Simulation summary

- hexagonal Hf₅Sb₄ (P6₃/mcm): PBE cell parameter a 8.780 Å, length of lattice vector c 5.901 Å
- triclinic Al₂In₄P₂As₃Sb (P1): PET-MAD-S 1.6 (machine-learned potential) polycrystalline P-wave velocity 4.565 km/s, polycrystalline shear wave velocity 2.500 km/s, θ_D from the mean sound velocity 278.4 K
- hexagonal GaBS₂ (P-6m2), neutral missing Ga atom (v_Ga), 32-atom cell, from the pure elements: MACE-MPA-0 (machine-learned potential) (remark: doubtful: it includes the strain energy of another functional's geometry) E_form 2.84 eV
- monoclinic Y₂GeSiO₇ (Cm), neutral Si-on-Ge antisite defect (Si_Ge), 55-atom cell: PBEsol average outward movement of the atoms coordinating the defect site -0.104 Å, largest host-atom relaxation distance 0.131 Å
- orthorhombic VW (Cmmm), (1 0 0) surface, 10.8 Å film: PBE surface formation energy 3.47 J/m²
- monoclinic ordered Al₁.₅In₀.₅GaTe₂S₂ (Pm): PBE atomic volume 26.1 Å³ per atom
- tetragonal Pb₃ZrTi₂O₉ (P4mm), Bi-on-Pb substitution (Bi_Pb) (site 3 of 3), 1 in 6: PBE (remark: doubtful) net spin magnetisation per cell 0.156 μB, maximum local spin moment 0.067 μB
- trigonal InGa₄AlN₆ (P3m1), neutral missing Ga atom (v_Ga) (site 4 of 4), 36-atom cell: PBEsol average outward movement of the atoms coordinating the defect site 0.211 Å, largest host-atom relaxation distance 0.307 Å
- rhombohedral CoTiO₃ (R-3): r2SCAN maximum local spin moment 2.530 μB [experimental value: ordered moment 3.08 μB (ilmenite, for Co, 1.5 K, neutron powder diffraction)]
- TiRe, (010) film, about 9 Å thick ({110} on the underlying cubic axes), with Nb for the outermost Ti: PBE E_vac − E_F 4.78 eV
- monoclinic TeSe (C2): PBE+D3(BJ) mean nearest-neighbour (NN) distance of tellurium for a coordination number of 2 2.674 Å, mean nearest-neighbour (NN) distance of selenium for a coordination number of 2 2.674 Å
- trigonal ordered Cd₀.₇₅Hg₀.₂₅S₀.₂₅Te₀.₇₅ (P3m1), neutral Te-on-S antisite defect (Te_S), 32-atom cell: PBEsol average outward movement of the atoms coordinating the defect site 0.195 Å, largest host-atom relaxation distance 0.248 Å
- CaF₂, thin (111)-oriented layer, about 9 Å thick: HSE06 valence band maximum below the vacuum level 9.66 eV
- MoAsBr, S-on-Br substitution (S_Br) in a sheet, 1 in 12: HSEsol calculated largest spacing between adjacent energy levels near the Fermi level 0.931 eV, calculated energy of the lowest unoccupied state relative to the highest occupied state 0.431 eV, maximum local spin moment 0.158 μB
- orthorhombic ordered AlP₀.₇₅As₀.₂₅ (Amm2), Sn-on-P substitution (Sn_P) (site 2 of 2), 1 in 18: PBEsol (remark: doubtful: the moment doesn't fit the electron count, so bands are partly filled on this k-mesh) net spin magnetisation per cell 0.500 μB, maximum local spin moment 0.055 μB
- ZrHfN2 (P4/mmm), neutral Hf-on-Zr antisite, 32-atom cell: PBEsol average outward movement of the atoms coordinating the defect site -0.033 Å, largest host-atom relaxation distance 0.034 Å
- C49-TiSi₂, (0 0 1) surface, 3.5 Å film: revPBE near-Fermi-level density of states (DOS, window half-width ≈ 0.2 eV) 0.677 states/eV per atom
- LaIrGe3 (I4mm), (100) surface, 6.6 Å film: r2SCAN surface formation energy 1.07 J/m²
- orthorhombic ZrO₂ (Pca2₁), (1 0 0) surface, 5.3 Å film: RPBE (remark: doubtful: the cells may differ in a second way, such as a distortion that only some of them made, so their differences needn't come from the stated change) valence band maximum below the vacuum level 6.97 eV
- SnPtS4 (C2/m), sheet, 2 layers: r2SCAN conduction band minimum below the vacuum level 5.09 eV
- trigonal CsTlI₂ (P-3m1), (10-10) surface, 13.5 Å film: PBE surface formation energy 0.08 J/m²
- rhombohedral ordered In₀.₅Al₁.₅O₃ (R3): PBE heat of formation -2.56 eV/atom
- cubic ordered Si₀.₂₅Ge₀.₇₅C (P-43m): PBE average high-frequency dielectric constant 7.829, n_avg (long-wavelength limit, mean over directions) 2.798, signed birefringence (n_ε − n_ω) 0.000
- rhombohedral CdGeO₃ (R-3c), (11-20) surface, 5.3 Å film: rev-vdW-DF2 (remark: doubtful: it includes the strain energy of another functional's geometry) surface formation energy 0.80 J/m²
- thortveitite-type In₂Ge₂O₇ (C2/m), (1 1 0) surface, 10.5 Å film: MACE-MPA-0 (machine-learned potential) surface formation energy 0.73 J/m²
- trigonal ordered In₀.₅Ga₀.₅S (P-3m1): r2SCAN+D3(BJ) atomic volume 23.9 Å³ per atom
- monoclinic CuF₂: PBEsol heat of formation -1.47 eV/atom [experimental value: formation enthalpy -539 kJ/mol (298 K)]
- tetragonal ordered Si₁.₅Ge₀.₅C (I-4m2), Bi-on-Si substitution (Bi_Si) (next to 4 C), 1 in 15: PBE cell parameter a 3.342 Å, length of lattice vector c 15.12 Å, average nearest-neighbor distance at the 4-coordinate dopant site 2.459 Å, relative change in mean atomic volume 5.310 %
- orthorhombic ordered In₀.₂₅Al₀.₇₅As₀.₅Sb₀.₅ (Pmm2): PBE electron effective mass 0.06 m₀
- monoclinic TaVH (Cm): PBEsol atomic volume 11.1 Å³ per atom
- orthorhombic AgCuAl₂ (Imm2), (1 0 0) surface, 5.8 Å film: r2SCAN E_vac − E_F 4.13 eV
- cubic InAs (Pa-3): PBEsol calculated bandgap 0.00 eV [experimental value: InAs (cubic, F-43m): band gap 0.35 eV (293 K)]